DFT (r2SCAN) gives δ′-Ti$_2$N (I4$_1$/amd, #141) a degree of elongation of the equilibrium particle shape of 1.01, an equilibrium crystal shape (ECS) flatness of 1, a percentage area of the main crystallographic form in the equilibrium habit of 53 %, an area-weighted mean surface energy from the Wulff construction of 2.184 J m-2, a formation energy of a 5 nm nanoparticle of -1.212 eV atom⁻¹ and a sphericity of the Wulff shape of 0.87.

DFT (r2SCAN) predicts that Pr$_2$W$_3$O$_{12}$ (C2/c, #15) (remark: 4f moments left out) has a magnetic moment of 0.00 Bohr magnetons per atom.

the study of adsorption in BEEF-vdW (on RPBE's structures) gives the (20-1) surface of Hf3CoGe3 (C2/m) a σ(E$_{ads}$) of CO from the BEEF-vdW ensemble of 0.23 eV.

RPBE gives the BaNi$_2$Cu$_3$(120) surface (Cmcm, #63) (no spin) (remark: perhaps lowered by a distortion) a surface formation energy of 0.79 J m-2.

r2SCAN+rVV10 gives NaSc(SO₄)₂ (C2/m) a theoretical energy gap of 4.68 eV.

the study of doping limits (r2SCAN, against HSE06's band edges) gives Cu$_2$InGaTe$_4$ (I$\bar{4}$, #82) a CBM energy minus n-type Fermi-level pinning energy of 0.432 eV and a p-type doping limit above the VBM of -0.30 eV.

DFT (PBEsol) predicts that an isolated Fe impurity in YZrRu$_2$ (P4/mmm, #123) has an enthalpy of solution of Fe substituting for Ru of 0.76 eV, an enthalpy of solution of Fe substituting for Ru at the solubility limit of 0.76 eV and a volume change per Fe atom substituting for Ru of -2.4 Å3.

the study of adsorption in BEEF-vdW (on RPBE's structures) gives the MgWB(010) surface (Cmcm, #63) a σ$_{BEEF}$-vdW(ΔE$_{ads}$(H)) of 0.10 eV, a σ(E$_{ads}$) of CO from the BEEF-vdW ensemble of 0.30 eV and a Bayesian error estimate (BEEF-vdW) for the difference in hydrogen and CO adsorption energies of 0.24 eV.

r2SCAN+U predicts that BiCoO(AsO4) (P-1) has a maximum magnetic moment on an individual atom of 2.60 Bohr magnetons, a J$_s$ of 0.00 T and an energy gain of the FM state over the most stable alternative spin configuration of -4 meV per magnetic atom.

hybrid DFT (HSE06) gives KLaSe$_2$ (R$\bar{3}$m, #166) a theoretical energy gap of 3.03 eV.

hybrid DFT (HSE06) predicts that CuAlSnSe$_4$ (I$\bar{4}$, #82) has a theoretical energy gap of 1.58 eV. Measurements on CuAlSnSe4 (tetragonal) find a band gap of 1.9 eV.

r2SCAN+rVV10 predicts that Sc$_4$IrIn$_3$ (P4/mmm, #123) has an E$_f$ of -0.63 eV atom⁻¹.

DFT (r2SCAN) gives YHfSn (P4/nmm, #129) (remark: the magnetic order is undecided) a maximum magnetic moment on an individual atom of 0.07 Bohr magnetons, a J$_s$ of 0.01 T, a spin polarization ratio at the Fermi energy (absolute value) of 14 % and an energy gain of the FM state over the most stable alternative spin configuration of 0.0 meV per magnetic atom.

DFT (r2SCAN) gives Zr$_{15}$PdSi$_{16}$ (C2, #5) a density of 5.70 g/cc, an energy relative to competing phases of 54 meV atom⁻¹, an energy of cohesion of 6.03 eV atom⁻¹ and a DOS at the Fermi level of 0.33 per eV per atom.

HSE06+D3 predicts that Sb$_2$SiTe$_4$ (R$\bar{3}$m, #166) has a theoretical energy gap of 0.00 eV.

DFT (r2SCAN) gives Ca$_7$TiIr$_{16}$O$_{48}$ (C2/m, #12) an E$_f$ of -1.40 eV atom⁻¹.

DFT (r2SCAN) predicts that the NbP(10$\bar{1}$0) surface (P$\bar{6}$m2, #187) (remark: on the Nb side of (10−10), next to Nb) has a CH$_4$ dissociation barrier starting from the gas-phase molecule at the r2SCAN level of 0.06 eV, a r2SCAN E$_{act}$ for CH$_4$_ads dissociation of 0.33 eV, a r2SCAN transition-state energy for CH$_4$ dissociation of 0.06 eV and a r2SCAN energy of CH$_4$ fragments coadsorbed on neighboring sites of -1.26 eV.

DFT (r2SCAN) predicts that PuPb$_3$ (Pm$\bar{3}$m, #221) has an E$_f$ of -0.35 eV atom⁻¹.

rev-vdW-DF2 gives EuGe2-type CaSi2 (P-3m1) a cell volume per atom of 21.2 Å³ per atom. In the lab, CaSi2 (P-3m1) shows a volume of 22.25 Å³/atom (diffraction).

DFT (r2SCAN) predicts that Sr$_4$ZrN$_4$ (P$\bar{1}$, #2) has a cell volume per atom of 19.8 Å³ per atom.

HSE06, as a correction to r2SCAN+rVV10 gives the Be$_2$GeSiP$_4$(110) surface (I$\bar{4}$, #82) a HSE06 ionization potential of the most stable surface of 5.91 eV and a HSE06 electron affinity of 4.35 eV.

r2SCAN, averaged at 300 K, over all directions gives CdZn$_3$O$_4$ (P3m1, #156) a direction-averaged hole mass of 2.55 m_e.

r2SCAN+rVV10 gives NiMo$_6$Te$_8$ (P1, #1) a theoretical energy gap of 0.00 eV.

G₀W₀@r2SCAN (with r2SCAN's spin-orbit coupling added) predicts that Sc3InS6 (C2/c) has a theoretical smallest direct gap from G0W0 with spin-orbit coupling of 2.68 eV and a theoretical minimum direct gap minus fundamental gap from G0W0 with spin-orbit coupling of 0.02 eV.

r2SCAN+rVV10 predicts that NaSn3Se4 (I4/mmm) has a shear modulus of 25 GPa and a Young modulus of 65 GPa.

DD-RSH-CAM with spin-orbit coupling predicts that CdZn$_2$S$_3$ (Cc, #9) has an offset of the lowest direct gap above the band gap calculated with DD-RSH-CAM of 0.00 eV.

DFT (r2SCAN) gives Fe$_2$CoAl (P4/nmm, #129) a bulk modulus K of 164 GPa.

DFT (r2SCAN) predicts that AlNbO$_4$ (P$\bar{4}$2$_1$m, #113) has an E$_f$ of -3.04 eV atom⁻¹.

hybrid DFT (HSE06) gives AlSb$_2$Te$_2$Cl$_4$ (P$\bar{1}$, #2) a theoretical energy gap of 1.18 eV.

r2SCAN+rVV10 gives the (221) surface of A15 Nb3Sn (Pm-3n) a vacuum work function of 4.00 eV.

hybrid DFT (HSE06) predicts that Cd$_2$Si$_2$AsP$_3$ (P$\bar{4}$, #81) has a theoretical energy gap of 1.88 eV.

DFT (r2SCAN) predicts that CaFe2O4-type BaDy$_2$O$_4$ has a cell volume per atom of 15.6 Å³ per atom.